Relaxed structures from a DFT study of interstitial Pd in CdS (F-43m)

They can include metastable forms and reference structures, such as a clean host or a free molecule. Learned potentials proposed many of the starting structures, and made any amorphous part.

A periodic cell (Cd27PdS27, charge +2, atomic moments summing to 1.6 μB), relaxed in r2SCAN:
55
Lattice="-8.8163 0 8.8163 0 8.8163 8.8163 -8.8163 8.8163 0" pbc="T T T"
Cd -2.902 2.907 0.037
Cd -0.071 0.069 0.082
Cd -5.819 5.828 0.087
Cd -2.862 0.07 2.873
Cd -0.049 2.888 2.892
Cd -5.862 2.969 2.934
Cd -2.973 5.856 2.933
Cd -8.78 5.868 2.982
Cd -5.863 8.789 2.978
S -4.401 4.389 4.426
S -7.325 7.324 4.433
S -10.263 10.264 4.443
Cd -5.883 0.27 5.882
Cd -2.945 2.937 5.874
Cd -8.825 2.967 5.894
Cd -11.674 5.829 5.94
Cd -5.864 5.866 5.897
Cd -0.27 5.879 5.889
Cd -8.78 8.787 5.898
Cd -2.962 8.816 5.896
Cd -5.807 11.671 5.953
S -7.334 4.386 7.357
S -10.276 7.349 7.359
S -4.393 7.324 7.363
S -13.177 10.284 7.4
S -7.346 10.269 7.363
S -10.295 13.163 7.397
Cd -5.886 2.937 8.816
Cd -8.824 5.855 8.786
Cd -2.946 5.87 8.815
Cd -5.857 8.817 8.795
Cd -11.72 8.793 8.857
Cd -8.784 11.725 8.857
S -7.384 7.367 10.24
S -10.269 4.406 10.306
S -13.218 7.349 10.301
S -16.133 10.263 10.311
S -10.279 10.278 10.299
S -4.414 10.264 10.303
S -13.18 13.163 10.282
S -7.35 13.218 10.299
S -10.273 16.117 10.304
Cd -5.87 5.879 11.491
Cd -8.82 8.814 11.754
Cd -11.721 11.725 11.793
S -10.334 7.366 13.188
S -13.214 10.269 13.229
S -7.385 10.326 13.188
S -10.278 13.216 13.227
S -16.105 13.211 13.288
S -13.219 16.114 13.267
Pd -15.125 15.128 14.268
S -10.271 10.261 16.158
S -13.185 13.192 16.208
S -16.126 16.112 16.173

A periodic cell (Cd27PdS27, charge +4), relaxed in r2SCAN with forces of up to 0.14 eV/Å left:
55
Lattice="-8.8163 0 8.8163 0 8.8163 8.8163 -8.8163 8.8163 0" pbc="T T T"
Cd -0.026 0.037 0.035
Cd -2.866 2.888 0.046
Cd -5.966 5.957 0.107
Cd -2.834 0.109 2.796
Cd -0.067 2.87 2.833
Cd -8.782 5.884 2.942
Cd -5.888 2.962 2.971
Cd -2.963 5.89 2.973
Cd -5.882 8.792 2.951
S -4.415 4.403 4.416
S -7.346 7.339 4.424
S -10.284 10.292 4.425
Cd -11.447 5.92 5.838
Cd -5.933 0.041 5.919
Cd -8.764 2.911 5.893
Cd -2.973 2.958 5.886
Cd -5.874 5.885 5.881
Cd -0.068 5.934 5.94
Cd -8.812 8.808 5.871
Cd -2.912 8.78 5.899
Cd -5.915 11.452 5.857
S -7.333 4.397 7.348
S -13.209 10.25 7.327
S -10.279 13.192 7.33
S -4.405 7.331 7.35
S -10.267 7.385 7.406
S -7.398 10.254 7.401
Cd -5.878 2.905 8.765
Cd -8.787 5.863 8.803
Cd -2.913 5.876 8.772
Cd -5.857 8.802 8.8
Cd -11.788 8.852 8.859
Cd -8.856 11.784 8.855
S -13.161 13.146 10.209
S -10.297 4.439 10.291
S -13.215 7.338 10.303
S -7.394 7.394 10.264
S -16.128 10.285 10.302
S -10.286 10.271 10.292
S -4.445 10.305 10.276
S -7.354 13.198 10.302
S -10.285 16.126 10.295
Cd -5.855 5.862 11.407
Cd -8.85 8.85 11.789
Cd -11.746 11.75 11.769
S -10.283 7.329 13.22
S -13.17 10.219 13.203
S -7.337 10.266 13.216
S -10.22 13.162 13.202
S -13.302 16.093 13.24
S -16.094 13.31 13.267
Pd -14.189 14.198 14.26
S -10.291 10.288 16.159
S -13.297 13.289 16.181
S -16.203 16.194 16.204

A periodic cell (Cd27PdS27), relaxed in r2SCAN:
55
Lattice="-8.8163 0 8.8163 0 8.8163 8.8163 -8.8163 8.8163 0" pbc="T T T"
Cd -0.012 0.017 0.014
Cd -2.893 2.9 0.027
Cd -2.883 0.032 2.886
Cd -5.872 2.936 2.94
Cd -0.027 2.894 2.89
Cd -8.787 5.874 2.928
Cd -5.874 8.793 2.93
S -4.404 4.4 4.409
S -7.344 7.338 4.415
S -10.277 10.272 4.417
Cd -8.794 2.93 5.878
Cd -2.938 2.937 5.875
Cd -11.645 5.886 5.869
Cd -5.872 5.876 5.878
Cd -8.814 8.813 5.882
Cd -2.925 8.795 5.879
Cd -5.883 11.639 5.88
S -13.22 10.275 7.343
S -10.278 13.211 7.338
S -7.345 4.404 7.35
S -4.408 7.339 7.35
S -10.277 7.361 7.373
S -7.369 10.268 7.375
Cd -5.876 2.93 8.796
Cd -8.816 5.878 8.818
Cd -2.923 5.876 8.79
Cd -11.766 8.837 8.837
Cd -5.876 8.815 8.818
Cd -8.836 11.767 8.839
S -13.206 13.204 10.245
S -10.282 4.405 10.286
S -13.22 7.331 10.284
S -7.368 7.362 10.28
S -16.143 10.268 10.282
S -10.306 10.298 10.309
S -4.409 10.274 10.283
S -7.334 13.211 10.283
S -10.272 16.134 10.278
Cd -5.866 5.885 11.644
Cd -11.753 5.88 11.756
Cd -8.835 8.836 11.765
Cd -11.788 11.787 11.789
S -10.279 7.332 13.225
S -13.21 10.235 13.216
S -7.34 10.275 13.224
S -16.235 13.184 13.184
S -10.243 13.204 13.212
S -13.187 16.239 13.191
Pd -14.313 14.291 14.308
Cd -17.617 14.691 14.69
Cd -14.694 17.625 14.695
S -10.277 10.271 16.15
S -13.185 13.186 16.236
S -16.189 16.183 16.193
Cd -14.689 14.692 17.62

A periodic cell (Cd27PdS27, charge +1, atomic moments summing to 0.8 μB), relaxed in r2SCAN with forces of up to 0.15 eV/Å left:
55
Lattice="-8.8163 0 8.8163 0 8.8163 8.8163 -8.8163 8.8163 0" pbc="T T T"
Cd -2.91 2.913 0.032
Cd -5.845 5.851 0.046
Cd -0.032 0.064 0.056
Cd -2.887 0.064 2.908
Cd -0.031 2.889 2.905
Cd -5.868 2.964 2.93
Cd -2.955 5.856 2.938
Cd -8.797 5.876 2.965
Cd -5.862 8.792 2.966
S -4.401 4.387 4.424
S -7.329 7.324 4.43
S -10.265 10.267 4.441
Cd -5.882 0.204 5.875
Cd -8.828 2.961 5.89
Cd -11.717 5.85 5.916
Cd -5.864 5.865 5.897
Cd -0.194 5.903 5.936
Cd -8.794 8.79 5.897
Cd -2.957 8.818 5.892
Cd -11.757 11.747 5.878
Cd -5.842 11.701 5.916
S -7.337 4.385 7.358
S -10.276 7.334 7.362
S -4.393 7.325 7.363
S -13.187 10.284 7.391
S -7.347 10.27 7.36
S -10.299 13.172 7.391
Cd -8.82 5.856 8.805
Cd -11.731 8.795 8.847
Cd -5.865 8.819 8.799
Cd -14.697 11.749 8.82
Cd -11.75 14.693 8.828
Cd -8.796 11.728 8.851
S -10.273 4.394 10.302
S -13.215 7.335 10.301
S -7.363 7.355 10.251
S -16.132 10.265 10.309
S -10.272 10.262 10.306
S -4.414 10.267 10.298
S -13.186 13.174 10.28
S -7.35 13.221 10.294
S -10.274 16.147 10.3
Cd -5.82 5.911 11.566
Cd -8.807 8.791 11.77
Cd -11.727 11.73 11.781
S -10.324 7.351 13.212
S -13.214 10.27 13.229
S -7.376 10.321 13.196
S -16.156 13.158 13.233
S -10.283 13.22 13.229
S -13.191 16.167 13.263
Pd -15.131 15.047 14.267
S -10.277 10.266 16.162
S -13.193 13.185 16.201
S -16.131 16.167 16.205

A periodic cell (Cd27PdS27, charge +3, atomic moments summing to 0.8 μB), relaxed in r2SCAN:
55
Lattice="-8.8163 0 8.8163 0 8.8163 8.8163 -8.8163 8.8163 0" pbc="T T T"
Cd -2.9 2.907 0.041
Cd -0.072 0.078 0.087
Cd -5.816 5.827 0.09
Cd -2.857 0.078 2.872
Cd -0.052 2.885 2.89
Cd -5.861 2.972 2.93
Cd -2.973 5.856 2.935
Cd -8.782 5.87 2.979
Cd -5.865 8.789 2.978
S -4.401 4.387 4.425
S -7.325 7.319 4.433
S -10.263 10.266 4.445
Cd -5.886 0.291 5.876
Cd -2.947 2.938 5.876
Cd -8.828 2.967 5.895
Cd -11.671 5.824 5.944
Cd -5.863 5.864 5.899
Cd -0.282 5.883 5.893
Cd -8.781 8.786 5.894
Cd -2.962 8.812 5.897
Cd -5.801 11.659 5.959
S -7.336 4.383 7.357
S -10.276 7.346 7.36
S -4.392 7.32 7.363
S -13.176 10.283 7.402
S -7.35 10.264 7.364
S -10.297 13.162 7.398
Cd -5.885 2.939 8.814
Cd -8.822 5.856 8.786
Cd -5.856 8.813 8.793
Cd -11.76 14.688 8.818
Cd -11.72 8.793 8.857
Cd -8.786 11.727 8.855
S -7.387 7.369 10.239
S -10.267 4.405 10.308
S -13.218 7.347 10.302
S -16.131 10.265 10.313
S -10.282 10.278 10.297
S -4.415 10.26 10.303
S -13.179 13.162 10.281
S -7.352 13.218 10.296
S -10.272 16.12 10.304
Cd -5.866 5.885 11.479
Cd -8.821 8.816 11.752
Cd -11.723 11.728 11.792
S -10.334 7.368 13.185
S -13.212 10.264 13.227
S -7.389 10.331 13.182
S -10.28 13.216 13.225
S -16.093 13.217 13.3
S -13.236 16.111 13.285
Pd -15.126 15.118 14.266
S -10.272 10.258 16.159
S -13.186 13.186 16.209
S -16.108 16.11 16.155

A periodic cell (Cd27PdS27, charge +1, atomic moments summing to 0.8 μB), relaxed in r2SCAN with forces of up to 0.15 eV/Å left:
55
Lattice="-8.8163 0 8.8163 0 8.8163 8.8163 -8.8163 8.8163 0" pbc="T T T"
Cd -2.916 2.914 0.027
Cd -8.8 8.795 0.012
Pd -6.343 6.115 2.429
Cd -0.017 2.96 2.945
Cd -5.855 2.885 2.969
Cd -2.914 5.848 2.978
S -4.385 4.353 4.438
S -7.252 7.332 4.393
S -10.268 10.249 4.394
Cd -8.797 2.911 5.902
Cd -5.833 5.845 5.917
Cd -0.016 5.851 5.855
Cd -8.829 8.832 5.889
Cd -2.919 8.811 5.907
Cd -11.73 11.703 5.892
Cd -5.894 11.757 5.874
S -7.348 4.405 7.342
S -10.274 7.301 7.327
S -7.325 10.243 7.34
S -13.245 10.251 7.341
S -10.291 13.202 7.343
S -4.396 7.338 7.355
Cd -11.721 8.835 8.744
Cd -8.88 11.668 8.743
Cd -5.872 2.956 8.794
Cd -8.798 5.869 8.834
Cd -2.96 5.852 8.807
Cd -5.867 8.79 8.835
S -10.288 4.411 10.287
S -7.343 7.33 10.293
S -10.296 10.236 10.286
S -16.187 10.324 10.258
S -4.405 10.266 10.284
S -7.369 13.101 10.278
S -13.227 13.204 10.285
S -10.326 16.168 10.258
S -13.221 7.355 10.364
Cd -14.684 9.013 11.749
Cd -11.76 11.742 11.726
Cd -8.82 8.784 11.762
Cd -2.958 8.811 11.754
Cd -14.695 14.683 11.752
Cd -9.002 14.721 11.794
S -10.29 7.339 13.241
S -7.366 10.264 13.219
S -16.161 13.208 13.224
S -10.289 13.169 13.237
S -13.218 16.134 13.219
S -13.184 10.309 13.266
Cd -5.877 8.811 14.644
Cd -11.757 14.668 14.667
S -16.193 16.178 16.104
S -10.27 10.272 16.185
S -13.192 13.181 16.151
Cd -14.626 14.754 17.415

A periodic cell (Cd27PdS27), relaxed in r2SCAN:
55
Lattice="-8.8163 0 8.8163 0 8.8163 8.8163 -8.8163 8.8163 0" pbc="T T T"
Cd -2.881 5.824 2.971
S -4.422 4.407 4.383
S -7.351 7.351 4.367
S -10.283 10.295 4.38
Cd -2.931 2.97 5.832
Cd -0.096 5.798 5.768
Cd -5.877 5.914 5.841
Cd -8.819 8.823 5.834
S -7.353 4.441 7.304
S -4.391 7.342 7.319
S -10.286 7.351 7.306
S -7.34 10.262 7.319
S -13.219 10.356 7.309
S -10.291 13.203 7.345
Cd -5.875 3.017 8.787
Cd -8.813 5.913 8.784
Cd -2.924 5.899 8.801
Pd -14.732 8.207 8.791
Cd -11.767 8.824 8.76
Cd -5.861 8.812 8.79
Cd -8.826 11.717 8.787
Cd -5.839 14.429 8.813
S -10.281 4.414 10.239
S -13.125 7.331 10.346
S -7.333 7.344 10.267
S -10.292 10.263 10.26
S -4.388 10.26 10.271
S -16.18 10.368 10.26
S -7.359 13.12 10.312
S -13.204 13.245 10.277
S -10.266 16.152 10.282
Cd -8.838 2.981 11.739
Cd -5.861 5.899 11.745
Cd -14.721 8.829 11.702
Cd -8.804 8.831 11.727
Cd -11.747 11.752 11.726
Cd -8.799 14.679 11.726
Cd -11.739 17.621 11.746
Cd -5.861 11.69 11.777
S -10.289 7.364 13.193
S -7.33 10.238 13.241
S -13.222 10.268 13.179
S -16.145 13.213 13.197
S -10.264 13.196 13.199
S -13.198 16.151 13.223
Cd -14.695 11.721 14.647
Cd -11.755 8.84 14.669
Cd -8.797 11.747 14.676
Cd -11.731 14.675 14.669
Cd -14.682 17.584 14.72
S -10.242 10.245 16.141
S -13.161 13.123 16.107
S -16.254 16.052 16.052
Cd -11.701 11.697 17.616
Cd -17.596 17.595 17.619

A periodic cell (Cd27PdS27), relaxed in r2SCAN:
55
Lattice="-8.8163 0 8.8163 0 8.8163 8.8163 -8.8163 8.8163 0" pbc="T T T"
Cd -2.978 5.87 2.938
Cd -5.941 8.815 2.965
S -10.417 10.237 4.335
S -4.418 4.372 4.402
S -7.355 7.258 4.396
Pd -8.553 11.141 5.553
Cd -5.882 5.82 5.87
Cd -0.031 5.896 5.865
Cd -8.865 8.587 5.916
Cd -11.752 11.743 5.883
S -7.372 4.373 7.341
S -4.423 7.32 7.31
S -13.233 10.265 7.346
S -10.359 7.263 7.397
S -7.289 10.284 7.423
S -10.33 13.26 7.361
Cd -5.891 2.92 8.8
Cd -8.833 5.827 8.831
Cd -2.982 5.891 8.823
Cd -11.8 8.81 8.84
Cd -5.848 8.758 8.825
Cd -0.031 8.806 8.782
Cd -8.836 11.764 8.787
Cd -2.979 11.751 8.797
Cd -5.908 14.707 8.814
S -16.175 10.246 10.247
S -10.334 4.388 10.279
S -13.268 7.337 10.304
S -7.382 7.334 10.263
S -10.3 10.278 10.259
S -4.438 10.277 10.269
S -13.253 13.207 10.274
S -7.362 13.21 10.274
S -10.29 16.138 10.27
Cd -8.845 2.905 11.668
Cd -5.89 5.9 11.715
Cd -8.84 8.821 11.735
Cd -3.013 8.75 11.676
Cd -11.763 11.751 11.72
Cd -5.902 11.752 11.745
Cd -8.842 14.656 11.732
S -10.31 7.341 13.197
S -13.222 10.265 13.185
S -7.371 10.271 13.213
S -10.315 13.204 13.215
S -16.192 13.277 13.185
S -13.255 16.148 13.22
Cd -14.651 11.767 14.635
Cd -11.772 8.811 14.668
Cd -5.896 8.827 14.685
Cd -8.847 11.742 14.68
Cd -11.803 14.668 14.672
S -16.18 16.159 16.147
S -10.321 10.272 16.151
S -13.259 13.221 16.161

A periodic cell (Cd27PdS27, charge +1, atomic moments summing to 0.8 μB), relaxed in r2SCAN with forces of up to 0.13 eV/Å left:
55
Lattice="-8.8163 0 8.8163 0 8.8163 8.8163 -8.8163 8.8163 0" pbc="T T T"
Cd -2.95 0.093 2.917
S -4.382 4.414 4.322
S -7.397 7.412 4.336
S -10.291 10.345 4.384
Cd -5.899 5.904 5.628
Cd -5.852 0.022 5.833
Cd -8.797 2.97 5.836
Cd -8.829 8.888 5.845
Cd -2.948 3.006 5.856
Cd -11.744 5.941 5.86
S -7.308 4.487 7.341
S -10.258 7.386 7.315
S -4.503 7.383 7.272
S -13.167 10.269 7.298
S -7.357 10.343 7.303
S -10.217 13.25 7.266
Pd -5.294 5.404 8.51
Cd -2.663 6.061 8.664
Cd -8.763 0.06 8.783
Cd -11.75 3.003 8.781
Cd -14.667 5.93 8.782
Cd -8.824 5.959 8.819
Cd -11.714 8.833 8.804
Cd -5.934 8.897 8.8
Cd -14.685 11.569 8.796
Cd -8.8 11.805 8.796
S -10.26 4.436 10.247
S -4.399 10.315 10.216
S -7.328 13.268 10.244
S -13.201 7.377 10.265
S -7.363 7.418 10.306
S -16.158 10.296 10.321
S -10.26 10.318 10.262
S -10.248 16.265 10.28
S -13.15 13.249 10.363
Cd -8.823 3 11.749
Cd -11.72 5.917 11.705
Cd -14.649 8.832 11.747
Cd -5.871 11.777 11.678
Cd -8.814 14.719 11.692
Cd -5.871 5.954 11.755
Cd -8.822 8.884 11.78
Cd -11.65 11.727 11.824
S -10.274 7.356 13.22
S -13.212 10.304 13.231
S -7.31 10.336 13.214
S -16.123 13.247 13.18
S -10.247 13.28 13.226
S -13.187 16.209 13.19
Cd -8.734 5.919 14.638
Cd -11.681 8.883 14.642
Cd -14.678 11.812 14.685
S -13.204 13.271 16.131
S -16.136 16.207 16.137
S -10.256 10.327 16.153

A periodic cell (Cd27PdS27), relaxed in r2SCAN with forces of up to 0.17 eV/Å left:
55
Lattice="-8.8163 0 8.8163 0 8.8163 8.8163 -8.8163 8.8163 0" pbc="T T T"
Cd -2.904 2.899 0.003
Cd -5.834 2.912 2.937
Cd -8.765 5.852 2.943
Cd -2.887 5.79 2.967
Cd -11.695 8.82 2.962
S -4.354 4.341 4.432
S -7.286 7.306 4.412
S -10.216 10.258 4.432
Cd -8.781 2.932 5.88
Cd -5.821 5.834 5.874
Cd -8.758 8.775 5.879
Cd -11.68 11.716 5.922
S -13.288 10.229 7.218
S -10.189 7.203 7.289
S -4.39 7.348 7.337
S -7.323 10.266 7.341
S -7.281 4.352 7.351
S -10.244 13.273 7.351
Cd -8.748 5.789 8.821
Cd -2.902 5.941 8.823
Cd -11.719 8.462 8.774
Cd -17.581 8.813 8.828
Cd -5.86 8.815 8.811
Cd -14.629 11.71 8.835
Cd -8.797 11.751 8.79
Cd -5.867 14.62 8.808
Pd -11.821 11.024 8.876
S -10.234 4.345 10.294
S -13.209 7.211 10.322
S -7.327 7.319 10.266
S -4.369 10.244 10.293
S -16.103 10.252 10.306
S -7.317 13.178 10.29
S -13.199 13.284 10.283
S -10.225 16.16 10.312
S -10.159 10.287 10.363
Cd -11.755 11.75 11.733
Cd -8.77 8.738 11.783
Cd -14.628 8.781 11.75
Cd -17.569 11.723 11.769
Cd -14.676 14.712 11.763
S -10.274 7.319 13.227
S -13.197 10.268 13.218
S -7.335 10.265 13.205
S -16.12 13.213 13.229
S -10.249 13.181 13.203
S -13.172 16.134 13.223
Cd -5.941 8.714 14.607
Cd -11.73 8.82 14.693
Cd -14.666 11.727 14.689
Cd -11.733 14.616 14.657
Cd -17.595 14.695 14.676
S -10.239 10.256 16.164
S -13.188 13.173 16.161
S -16.131 16.122 16.184

A periodic cell (Cd27PdS27), relaxed in r2SCAN with forces of up to 0.21 eV/Å left:
55
Lattice="-8.8163 0 8.8163 0 8.8163 8.8163 -8.8163 8.8163 0" pbc="T T T"
Cd -8.806 8.813 0.008
Cd -11.744 8.804 2.947
Cd -3.013 5.567 2.962
Cd -8.789 5.89 2.954
Cd -5.85 8.814 2.979
Cd -8.79 11.7 2.958
S -7.322 7.335 4.438
S -10.27 10.25 4.431
S -4.474 4.288 4.495
Cd -2.953 8.798 5.846
Cd -8.815 2.926 5.913
Cd -11.72 5.887 5.886
Cd -5.899 5.862 5.929
Cd -14.662 8.821 5.895
Cd -8.789 8.804 5.9
Cd -11.719 11.71 5.922
Cd -8.725 14.631 5.918
S -4.409 7.336 7.349
S -7.363 4.389 7.397
S -10.256 7.334 7.365
S -13.208 10.27 7.385
S -7.331 10.282 7.358
S -10.27 13.221 7.353
Cd -2.931 5.888 8.815
Cd -11.705 8.822 8.82
Cd -5.878 8.8 8.816
Cd -14.688 11.747 8.846
Cd -2.936 11.686 8.804
Cd -8.781 11.782 8.811
Cd -5.896 14.622 8.755
Cd -8.842 5.87 8.871
S -13.322 7.351 10.223
S -10.268 4.3 10.282
S -7.33 7.328 10.289
S -16.143 10.254 10.302
S -4.41 10.251 10.299
S -10.254 10.351 10.301
S -13.211 13.229 10.287
S -7.321 13.216 10.309
S -10.269 16.147 10.296
Pd -11.538 8.119 11.559
Cd -8.786 8.797 11.754
Cd -5.912 11.689 11.763
Cd -11.735 11.803 11.773
Cd -14.667 14.7 11.758
S -13.217 10.332 13.243
S -16.137 13.2 13.207
S -10.248 13.23 13.249
S -13.206 16.15 13.242
S -10.21 7.325 13.336
S -7.355 10.253 13.258
Cd -14.685 11.771 14.714
S -10.286 10.242 16.158
S -13.178 13.202 16.166
S -16.14 16.16 16.174

A periodic cell (Cd64PdS64, charge +2, atomic moments summing to 1.6 μB), relaxed in r2SCAN:
129
Lattice="-11.755 0 11.755 0 11.755 11.755 -11.755 11.755 0" pbc="T T T"
Cd -0.058 0.056 0.033
Cd -2.931 2.933 0.004
Cd -5.836 5.841 0.03
Cd -8.752 8.758 0.095
Cd -2.926 0.004 2.93
Cd -5.86 2.941 2.928
Cd 0 2.931 2.933
Cd -8.8 5.871 2.948
Cd -2.938 5.861 2.929
Cd -5.869 8.8 2.949
Cd -11.744 8.812 2.96
Cd -8.812 11.749 2.959
S -4.401 4.4 4.412
S -7.343 7.341 4.41
S -10.28 10.28 4.41
S -13.217 13.217 4.405
Cd -5.81 0.087 5.781
Cd -8.809 2.994 5.844
Cd -0.076 5.827 5.793
Cd -2.996 8.808 5.845
Cd -2.929 2.938 5.866
Cd -11.751 5.888 5.877
Cd -5.878 5.876 5.871
Cd -14.667 8.814 5.883
Cd -8.812 8.813 5.882
Cd -11.746 11.749 5.877
Cd -5.888 11.752 5.877
Cd -8.813 14.671 5.884
S -7.344 4.407 7.346
S -10.282 7.343 7.344
S -4.412 7.341 7.345
S -13.214 10.283 7.345
S -7.344 10.281 7.344
S -10.282 13.215 7.346
S -16.163 13.216 7.356
S -13.212 16.168 7.357
Cd -8.814 0.275 8.801
Cd -11.784 2.992 8.82
Cd -5.861 2.972 8.804
Cd -14.68 5.873 8.827
Cd -8.816 5.887 8.811
Cd -2.974 5.859 8.803
Cd -11.745 8.814 8.815
Cd -5.888 8.816 8.812
Cd -0.271 8.812 8.806
Cd -14.667 11.75 8.814
Cd -8.812 11.746 8.815
Cd -2.99 11.779 8.819
Cd -11.743 14.672 8.816
Cd -5.868 14.677 8.829
Cd -17.543 8.771 8.863
Cd -8.757 17.543 8.871
S -10.28 4.405 10.282
S -13.217 7.344 10.283
S -7.345 7.342 10.282
S -16.145 10.293 10.292
S -10.284 10.283 10.283
S -4.408 10.276 10.283
S -19.058 13.247 10.321
S -13.226 13.229 10.28
S -7.343 13.213 10.285
S -10.288 16.145 10.295
S -16.159 16.156 10.293
S -13.25 19.055 10.321
Cd -11.754 5.878 11.746
Cd -5.884 5.881 11.745
Cd -8.816 8.816 11.739
Cd -11.752 11.754 11.739
Cd -5.876 11.752 11.749
Cd -8.824 2.968 11.767
Cd -14.681 8.804 11.755
Cd -2.97 8.821 11.767
Cd -17.599 11.735 11.785
Cd -14.686 14.689 11.758
Cd -8.8 14.679 11.758
Cd -11.731 17.602 11.784
S -13.211 4.398 13.222
S -16.15 7.343 13.231
S -10.282 7.342 13.216
S -19.087 10.29 13.24
S -13.238 10.299 13.206
S -7.345 10.278 13.218
S -22.027 13.206 13.212
S -16.159 13.229 13.226
S -10.299 13.235 13.209
S -4.399 13.209 13.222
S -19.091 16.154 13.223
S -13.227 16.158 13.226
S -7.342 16.151 13.23
S -16.158 19.086 13.223
S -10.288 19.088 13.238
S -13.209 22.022 13.211
Cd -11.784 8.81 14.63
Cd -8.811 11.781 14.633
Cd -8.825 5.859 14.654
Cd -5.86 8.822 14.655
Cd -14.693 11.759 14.691
Cd -17.627 14.688 14.699
Cd -11.759 14.693 14.692
Cd -14.686 17.627 14.699
S -16.175 10.297 16.148
S -10.328 10.322 16.096
S -10.298 16.174 16.147
S -19.059 19.055 16.129
S -13.229 7.368 16.152
S -19.103 13.225 16.159
S -13.227 13.225 16.158
S -7.37 13.228 16.15
S -22.026 16.164 16.168
S -16.158 16.157 16.158
S -13.224 19.102 16.157
S -16.161 22.023 16.162
Cd -8.816 8.82 17.348
Cd -11.77 11.765 17.615
Cd -14.692 14.692 17.627
Cd -17.6 17.601 17.654
S -13.282 10.318 19.057
S -16.173 13.23 19.086
S -10.326 13.281 19.055
S -19.088 16.142 19.097
S -13.235 16.174 19.086
S -21.993 19.098 19.136
S -16.145 19.092 19.094
S -19.096 22.002 19.122
Pd -20.995 21.005 20.131
S -13.22 13.217 22.014
S -16.147 16.147 22.04
S -21.998 21.992 22.041
S -19.072 19.08 22.061

A periodic cell (Cd64PdS64), relaxed in r2SCAN:
129
Lattice="-11.755 0 11.755 0 11.755 11.755 -11.755 11.755 0" pbc="T T T"
Cd -0.023 0.025 0.022
Cd -5.827 5.833 0.04
Cd -2.934 0.005 2.933
Cd -5.873 2.943 2.935
Cd -0.001 2.935 2.932
Cd -8.818 5.886 2.935
Cd -2.938 5.876 2.936
Cd -11.752 8.821 2.936
Cd -8.819 11.754 2.937
S -4.406 4.406 4.406
S -7.345 7.345 4.408
S -10.287 10.286 4.411
S -13.223 13.223 4.406
Cd -5.828 0.054 5.827
Cd -0.043 5.83 5.823
Cd -8.82 2.943 5.881
Cd -2.937 2.942 5.872
Cd -11.752 5.881 5.875
Cd -5.877 5.88 5.876
Cd -14.672 8.825 5.863
Cd -8.815 8.818 5.875
Cd -11.756 11.757 5.877
Cd -5.876 11.752 5.875
Cd -8.82 14.672 5.864
S -7.346 4.409 7.346
S -10.285 7.347 7.347
S -4.407 7.345 7.345
S -7.347 10.284 7.347
S -13.232 16.154 7.35
S -13.224 10.289 7.351
S -16.152 13.237 7.352
S -10.289 13.222 7.35
Cd -8.824 0.005 8.822
Cd -11.753 2.941 8.817
Cd -5.882 2.943 8.819
Cd -14.673 5.869 8.818
Cd -8.816 5.881 8.815
Cd -2.936 5.885 8.817
Cd -17.529 8.829 8.811
Cd -11.754 8.82 8.815
Cd -5.876 8.818 8.814
Cd -14.688 11.768 8.816
Cd -8.816 11.756 8.815
Cd -2.937 11.753 8.817
Cd -11.766 14.688 8.815
Cd -5.865 14.673 8.819
Cd -8.826 17.523 8.82
S -10.286 4.41 10.286
S -7.347 7.347 10.285
S -13.223 7.35 10.289
S -16.144 10.308 10.306
S -10.287 10.287 10.287
S -4.411 10.285 10.286
S -19.103 13.229 10.29
S -13.228 13.227 10.296
S -7.35 13.222 10.289
S -10.31 16.14 10.309
S -16.161 16.165 10.282
S -13.227 19.103 10.288
Cd -2.936 8.821 11.75
Cd -14.688 2.936 11.755
Cd -8.818 2.941 11.751
Cd -11.755 5.88 11.754
Cd -5.876 5.881 11.75
Cd -20.574 8.823 11.75
Cd -14.688 8.819 11.763
Cd -8.816 8.82 11.752
Cd -17.645 11.77 11.768
Cd -11.757 11.76 11.756
Cd -5.877 11.757 11.754
Cd -14.7 14.703 11.761
Cd -8.815 14.689 11.765
Cd -11.769 17.648 11.768
S -13.223 4.404 13.223
S -16.153 7.349 13.234
S -10.289 7.35 13.223
S -19.104 10.289 13.229
S -13.227 10.295 13.227
S -7.35 10.289 13.224
S -22.037 13.228 13.228
S -16.167 13.232 13.232
S -10.296 13.228 13.227
S -4.406 13.223 13.223
S -19.097 16.157 13.214
S -13.234 16.167 13.234
S -7.35 16.155 13.232
S -16.156 19.099 13.214
S -10.289 19.104 13.228
S -13.23 22.037 13.229
Cd -8.819 5.869 14.67
Cd -17.637 8.821 14.691
Cd -11.765 8.819 14.686
Cd -5.863 8.825 14.67
Cd -14.7 11.763 14.698
Cd -8.816 11.769 14.686
Cd -17.633 14.707 14.704
Cd -11.762 14.703 14.698
Cd -14.706 17.636 14.705
S -10.306 10.308 16.142
S -22.03 16.149 16.15
S -19.088 19.092 16.12
S -13.234 7.349 16.152
S -16.162 10.28 16.163
S -19.097 13.213 16.156
S -13.233 13.232 16.166
S -7.351 13.238 16.151
S -16.179 16.178 16.179
S -10.283 16.165 16.162
S -13.215 19.099 16.156
S -16.153 22.034 16.153
Cd -8.812 8.828 17.523
Cd -14.692 8.82 17.635
Cd -11.769 11.77 17.643
Cd -14.705 14.707 17.632
Cd -17.661 17.661 17.66
S -13.229 10.289 19.103
S -16.157 13.213 19.098
S -10.29 13.23 19.102
S -19.093 16.119 19.092
S -13.215 16.157 19.097
S -22.122 19.069 19.061
S -16.122 19.093 19.089
S -19.069 22.129 19.069
Pd -20.204 20.185 20.195
Cd -11.751 8.822 20.572
S -13.229 13.228 22.037
S -16.151 16.15 22.031
S -19.065 19.071 22.119
S -22.071 22.07 22.07
